{"compound": "W3NbSe7Te", "space_group": "P3m1, trigonal", "system": "neutral V_Se defect (site 3 of 7), 48-atom cell, from the pure elements", "method": "HSE06", "remark": "doubtful: it includes the strain energy of another functional's geometry", "energy of formation [eV]": 3.62}
{"compound": "MnK2GeF6", "space_group": "R-3, rhombohedral", "system": "(10-10) face, 7.0 Å film", "method": "PBEsol+DMFT", "max. long-lived d moment (PM state) [Bohr magnetons]": 4.899, "max. instantaneous d moment [Bohr magnetons]": 4.909}
{"compound": "Al5ZnS8", "space_group": "F-43m, cubic", "method": "HSE06", "remark": "doubtful", "D(E) averaged from about 0.4 eV below to about 0.4 eV above EF [states/eV per atom]": 0.143}
{"compound": "TaHfS2Se2", "space_group": "Cm, monoclinic", "method": "HSE06+D3(BJ)", "D(E) averaged from about 0.4 eV below to about 0.4 eV above EF [states/eV per atom]": 0.240}
{"compound": "VPt", "space_group": "P4/mmm", "experiment": "a = 2.694, c = 3.88 Å (diffraction)", "method": "r²SCAN", "unit-cell edge length a [Å]": 2.684, "c lattice constant [Å]": 3.887, "mass density [g/cc]": 14.59, "mean nearest-neighbor separation [Å]": 2.684, "smallest interatomic separation [Å]": 2.684}
{"compound": "NiZnAs", "space_group": "P4/nmm", "system": "neutral Zn-on-Ni antisite, 24-atom cell", "method": "PBEsol+DMFT", "max. long-lived d moment (PM state) [Bohr magnetons]": 0.054, "max. instantaneous d moment [Bohr magnetons]": 0.941}
{"compound": "CrGaAl2", "space_group": "I4/mmm", "system": "Sb substituting for Cr, 1 in 8", "method": "HSE06", "substitution energy E_sub [eV]": 2.40}
{"compound": "4H-Ag", "system": "(11-20) face, 7.2 Å film", "experiment": "Ag (Fm-3m): mean surface energy 1.14 J/m² (crystal-vapor)", "method": "r²SCAN+D3(BJ)", "E_surf [J m-2]": 1.41}